First-principles data

According to PBE+U, Ag$_6$MnV$_2$F$_{18}$ (P-1) has a net magnetic moment of 0.2 μB per atom. According to PBEsol, GdCu5 (P6/mmm) has a net magnetic moment of 1.2 μB per atom. According to PBE, Co$_2$Pd (P-3m1) (+1.5% uniaxial strain along [0001]) has a net magnetic moment of 1.3 μB per atom. At the PBE level, MoCr$_3$O$_8$ (P2/m) (-2.4% uniaxial strain along [001]) shows a net magnetic moment of 0.6 μB per atom. According to PBE0, MnCl2 (P42/nmc) (on the lattice of ZnCl2) has a net magnetic moment of 1.7 μB per atom. According to PBE, G-phase Hf$_6$Ni$_{16}$Si$_7$ has a net magnetic moment of 0.0 μB per atom. According to PBE+U, Na$_3$V$_3$CrO$_8$ (C2/m) has a net magnetic moment of 0.1 μB per atom. At the WC level, a freestanding sheet of MnBiSbTe$_4$ shows a net magnetic moment of 0.7 μB per atom. According to PBEsol, Ti$_3$VO$_8$ (Cm) (-3% biaxial strain in the (001) plane) has a net magnetic moment of 0.1 μB per atom. According to r²SCAN, monoclinic gadolinium sesquioxide (-3.6% biaxial strain in the (001) plane) has a net magnetic moment of 2.8 μB per atom. According to PBEsol, bcc elemental iron (+3% biaxial strain in the (001) plane) has a net magnetic moment of 2.2 μB per atom. Experimentally, unstrained Fe (bcc, Im-3m) has a saturation moment per atom of 2.2 μB. According to PBEsol, antiperovskite Fe$_3$GaC has a net magnetic moment of 0.6 μB per atom. According to r²SCAN, Cr$_2$SbTe (P-6m2) (+2.4% biaxial strain in the (0001) plane, other dimensions held) has a net magnetic moment of 1.8 μB per atom. According to optB86b-vdW, cubic perovskite BaRuO3 (Pm-3m) (at 8 GPa) has a net magnetic moment of 0.2 μB per atom. As measured, BaRuO3 (3C cubic perovskite, Pm-3m) at ambient pressure has a saturation moment per atom of 0.16 μB. According to PBE+D3, CuZnCl$_4$ (P-4m2) has a net magnetic moment of 0.2 μB per atom. According to r²SCAN, VAsBr (Cmmm) (at 3 GPa) has a net magnetic moment of 0.1 μB per atom. According to WC, RhCoAl$_2$ (P4/mmm) has a net magnetic moment of 0.0 μB per atom. According to PBE, a freestanding sheet of vanadium(IV) oxide (VO$_2$) has a net magnetic moment of 0.2 μB per atom. At the LDA level, VSnTe$_4$ (P3m1) shows a net magnetic moment of 0.2 μB per atom. According to PBE, olivine-type lithium manganese arsenate (+0.5% uniaxial strain along [001]) (remark: not the ground state) has a net magnetic moment of 0.7 μB per atom. According to rSCAN, chromic fluoride (CrF$_3$) (R-3c) (spins alternating (10-10) planes) has a net magnetic moment of 0.0 μB per atom. According to PBE, Fe$_3$Co$_3$S$_8$ (R-3m) (-1.5% biaxial strain in the (0001) plane) has a net magnetic moment of 0.2 μB per atom. According to r²SCAN, LiV$_3$O$_2$F$_6$ (P2$_1$/c) has a net magnetic moment of 0.5 μB per atom. At the PBE level, ZrFe6Si6 (Cmmm) (+0.75% uniaxial strain along [1-100]) (remark: doubtful) shows a net magnetic moment of 0.0 μB per atom.